r²SCAN gives the (210) MnNiSi surface in Pnma, orthorhombic a r2SCAN-calculated hydrogen adsorption energy ΔE_H of -0.70 eV.

band alignment in G0W0 (on r2SCAN's bands) predicts that the (110) NaPb3Cl7 surface in Cmcm, orthorhombic (remark: from the mean of two faces 0.4 eV apart; about 0.8 eV less on a face of like energy; the crystal distorts in a learned potential) has a G0W0 ionization potential of the most stable surface of 8.48 eV and a depth of the G0W0 quasiparticle conduction band edge below the vacuum level of 3.07 eV.

r2SCAN+rVV10 predicts that Rb2HgSe2 in Ibam has a formation energy from the elements of -0.99 eV atom⁻¹.

r²SCAN gives Eu2Mo2O7 in Fd-3m, cubic a computed electronic band gap of 0.00 eV.

r²SCAN predicts that CuSbTe in Pnma, orthorhombic has a shear modulus G of 24 GPa and a modulus of elasticity of 61 GPa.

r²SCAN gives interstitial S (S_i) in Ti2AlN MAX phase a binding energy for single-S insertion of -1.26 eV, a relaxation volume Ω_rel of an interstitial sulfur atom of 15.0 Å3 and a Δμ_tot of the cell upon incorporation of a single S atom of 0.00 Bohr magnetons.

r²SCAN predicts that Zn3P2S8 in P-4n2 has a mass density of 3.06 g cm⁻³, a decomposition energy (negative if stable) of -4 meV/atom and an E_coh of 3.26 eV atom⁻¹.

r²SCAN predicts that Eu2AuPb in P4/mmm, tetragonal has a magnetic moment of 0.00 μB per atom.

r²SCAN gives CaTi2N3 in P-3m1, trigonal a mass density of 4.58 g cm⁻³, a decomposition energy (negative if stable) of 14 meV/atom, an E_coh of 6.03 eV atom⁻¹ and a total DOS at the Fermi energy of 0.28 per eV per atom.

HSE06+D3 predicts that AgAl3As2Se2 in P-4m2, tetragonal has a computed electronic band gap of 2.17 eV.

r2SCAN0 predicts that Sr7LuZr8(BO3)16 in P1 has a mass density of 4.28 g cm⁻³ and a decomposition energy (negative if stable) of 39 meV/atom.

r2SCAN with spin-orbit coupling gives CdBe4Te5 in I-4m2, tetragonal a VBM spin splitting (r2SCAN) of 0.000 meV, a linear-in-k spin-splitting parameter of the valence band edge from r²SCAN of 0.12 eV Å, a Rashba character of the spin texture around the valence band maximum in r²SCAN of 0.00 %, a CBM spin splitting (r2SCAN) of 0.000 meV and a r²SCAN linear spin-splitting constant α_CBM of 0.04 eV Å.

r2SCAN+rVV10 gives Ba3AlAs3 in Cmce (remark: another defect is cheaper) a lowest antisite pair formation energy of 3.42 eV.

r2SCAN+rVV10 predicts that Hf2TaMn3 in Pbcm has a bulk elastic modulus of 104 GPa.

r2SCAN+rVV10 predicts that Al2Si2O7 in C2/c, monoclinic has a formation energy from the elements of -3.20 eV atom⁻¹. As measured, Al2Si2O7 (metakaolinite) has a formation enthalpy of -792.7 kcal/mol (298 K).

r²SCAN predicts that the (102) PrNiBi2 surface in P4/nmm, tetragonal (spin-unpolarized) has a workfunction of 4.14 eV.

r2SCAN+rVV10 gives the (112) orthorhombic potassium thiocyanate surface a VBM depth below vacuum of 5.58 eV.

the study of a defect in HSE06 (with r2SCAN's lattice and size correction) predicts that Si at the Mg position (Si_Mg) in MgZn2Se3 in Cc, monoclinic has an EC − ED (HSE06) of 0.87 eV and a HSE06 ionization energy of the deepest defect level, measured from the nearer band edge of 0.87 eV.

the study of adsorption in HSE06 (starting from r2SCAN's structures) predicts that the (10-10) surface of Zr5Ge4 in P63/mcm has an O adsorption energy (HSE06) of -2.484 eV.

r²SCAN gives the (123) surface of Ca3Ag3Ga8 in Immm a workfunction of 3.92 eV.

r2SCANh gives Cu3Nb2O8 in P-1 a largest local moment of 0.72 Bohr magnetons, a μ_0M_s of 0.00 T and an E(lowest non-FM order) − E(FM) of -6 meV per magnetic atom. As measured, it has an ordered moment of 0.69 μB (triclinic, polar helicoidal magnetic phase, powder, for Cu, 1.6 K).

r²SCAN predicts that the (131) surface of monoclinic Nb6C5 in C2/m has a workfunction of 3.66 eV.

r²SCAN gives breathing pyrochlore CuInCr4S8 a mass density of 4.18 g cm⁻³, a decomposition energy (negative if stable) of -42 meV/atom and an E_coh of 4.11 eV atom⁻¹.

r²SCAN predicts that the (001) CsSrP surface in P4/nmm, tetragonal has a γ_surf of 0.20 J/m2.